DFT results

Task: estimate the r2SCAN0 result for cubic CsAlO₂ (Fd3̄m).
Answer: cell volume per atom 16 A^3/atom
Experimentally, it has a volume of 16.60 Å³/atom (diffraction).

Task: estimate the DFT-r2SCAN result for tetragonal Li₄CoH₄ (I4/m).
Answer: cell volume per atom 8 A^3/atom

Task: estimate the r2SCAN+U result for rhombohedral InV₇O₁₈ (R32).
Answer: cell volume per atom 21 A^3/atom

Q: What does DFT-r2SCAN give for trigonal Na₇Sr₈Mg₉ (P3̄m1)?
A: The cell volume per atom is 37 A^3/atom.

Task: estimate the DFT-r2SCAN result for PbSc3Te6 (C2/m).
Answer: cell volume per atom 34 A^3/atom

Q: What does DFT-r2SCAN give for rhombohedral MoHS (R3m)?
A: The cell volume per atom is 15 A^3/atom.

Q: What does HSE06+D3 give for tetragonal BaCu₂O₄ (P4/mnc)?
A: The cell volume per atom is 15 A^3/atom.

Task: estimate the r2SCAN+rVV10 result for orthorhombic CuPt₂O₃ (Cccm).
Answer: cell volume per atom 12 A^3/atom